{"compound": "lanthanum niobate (LaNbO4)", "space_group": "I4_1/a", "method": "MACE-MPA-0 (machine-learned potential)", "volume [Å³ per atom]": 14.5, "experiment": "LaNbO4 (C2/c): volume = 13.95 Å³/atom (diffraction)"}
{"compound": "NbSiC2(10-10)", "space_group": "P6_3mc", "system": "t_film = 8.2 Å", "method": "LDA", "density of states within about 0.2 eV of the Fermi level [states/eV per atom]": 0.298}
{"compound": "double perovskite Ba2ScNbO6", "space_group": "Fm-3m", "system": "Ti substituting for Sc, 1 in 4", "method": "SevenNet-0 (machine-learned potential)", "substitution energy [eV]": 1.05}
{"compound": "YCaPS", "space_group": "Pmmm", "system": "neutral v(Y) defect, -1.6% biaxial strain in the (100) plane of the ordered structure, 32-atom supercell, referenced to the pure elements", "method": "PBEsol", "formation energy [eV]": 7.23}
{"compound": "NbTa3C4", "space_group": "Cmmm", "system": "neutral v(C) defect (next to 1 Nb and 5 Ta), 32 atoms per supercell", "method": "PBE", "mean outward shift of the defect site's first shell of neighbours [Å]": 0.076, "largest shift of a host atom [Å]": 0.100}
{"compound": "δ-tungsten mononitride", "system": "neutral v(W) defect, W-rich limit, 36-atom supercell", "method": "PBEsol", "remark": "doubtful: it includes the strain energy of another functional's geometry", "formation energy [eV]": -2.42}
{"compound": "TiSiGe(110)", "space_group": "F222", "system": "t_film = 6.3 Å", "method": "r2SCAN", "work function [eV]": 4.77}
{"compound": "Al13Os4", "space_group": "C2/m", "system": "Cd substituting for Al (site 1 of 7), 7.69% Cd", "method": "WC", "density of states within about 0.4 eV of the Fermi level [states/eV per atom]": 0.273}
{"compound": "InNaSe2(11-20)", "space_group": "R-3m", "system": "t_film = 6.0 Å", "method": "HSE06@PBE", "ionization potential [eV]": 5.28}
{"compound": "HZO (HfZrO4)", "space_group": "P2_1", "system": "(100) surface, t_film = 15.1 Å", "method": "PBEsol", "mean distance to the nearest neighbour [Å]": 2.050, "distance between the film's outermost nuclei [Å]": 14.31, "shortest distance between two atoms [Å]": 1.940}
{"compound": "PtSnS4", "space_group": "C2/m", "system": "atomically thin sheet, number of layers: 1", "method": "r2SCAN", "remark": "doubtful: it includes the strain energy of another functional's geometry", "formation energy [eV per atom]": -0.50}
{"compound": "Ga4CaBaO8", "space_group": "Imm2", "system": "neutral H(i) defect, 28 atoms per supercell", "method": "PBEsol", "largest shift of a host atom [Å]": 0.460}
{"compound": "ZnCdO2(11-20)", "space_group": "P3m1", "system": "t_film = 5.2 Å", "method": "PBEsol", "electron affinity [eV]": 4.79}
{"compound": "B2 NiMn", "space_group": "Pm-3m", "system": "(110) surface, 4.1 Å film", "method": "WC", "density of states within about 0.2 eV of the Fermi level [states/eV per atom]": 0.589, "spin polarisation near the Fermi level [%]": -18.37, "largest spin moment on one atom [μB]": 3.749}
{"compound": "CsCl-type LiAg", "space_group": "Pm-3m", "system": "(110) surface, 13.4 Å film", "method": "PET-MAD-S 1.6 (machine-learned potential)", "surface energy [J/m²]": 0.65}
{"compound": "Al2NiCo(100)", "space_group": "I4/mmm", "system": "t_film = 10.1 Å", "method": "PBE", "net magnetic moment [μB per atom]": 0.00}
{"compound": "gallium arsenide (GaAs)", "system": "(110) surface, t_film = 6.1 Å", "method": "HSE06@PBE", "calculated smallest direct gap [eV]": 1.604, "experiment": "bulk GaAs (cubic, F-43m): band gap = 1.42 eV (direct)"}
{"compound": "Nb3CN2", "space_group": "Immm", "system": "(010) surface, 6.6 Å film", "method": "optB88-vdW", "work function [eV]": 3.54}
{"compound": "copper gallium diselenide (CuGaSe2)", "space_group": "P-4m2", "method": "r2SCAN+rVV10", "calculated band gap [eV]": 0.26, "experiment": "CuGaSe2 (I-42d): band gap = 1.6 eV"}
{"compound": "Li4SrN2", "space_group": "I41/amd", "system": "(110) surface, 5.4 Å film", "method": "vdW-DF-cx", "remark": "doubtful: it includes the strain energy of another functional's geometry", "surface energy [J/m²]": 1.24}
{"compound": "Ti3CN2", "space_group": "C2/m", "system": "neutral N(C) defect, 30-atom supercell, referenced to the pure elements", "method": "r2SCAN", "remark": "doubtful: it includes the strain energy of another functional's geometry", "formation energy [eV]": -1.70}
{"compound": "3R-molybdenum diselenide", "system": "atomically thin sheet, 3-layer", "method": "PBE+D3(BJ)", "calculated band gap [eV]": 0.92, "experiment": "MoSe2 (R3m): optical gap = 1.54 eV (nanostructure, 1 layer, photoluminescence)"}
{"compound": "Ga3P2As", "space_group": "P3m1", "method": "PBE0@PBE", "calculated widest gap near the Fermi level [eV]": 2.734, "calculated gap between filled and empty levels [eV]": 2.734}
{"compound": "orthorhombic sodium tantalate(001)", "space_group": "Pnma", "system": "t_film = 8.3 Å", "method": "PET-OMAD-S (machine-learned potential)", "surface energy [J/m²]": 1.27}